Computed values

calcium chloride in C2/m was studied in hybrid DFT (HSE06), where its average volume per atom equals 33.5 Å³ per atom. Experiment gives CaCl2 (Pnnm) a volume of 28.09 Å³/atom (diffraction).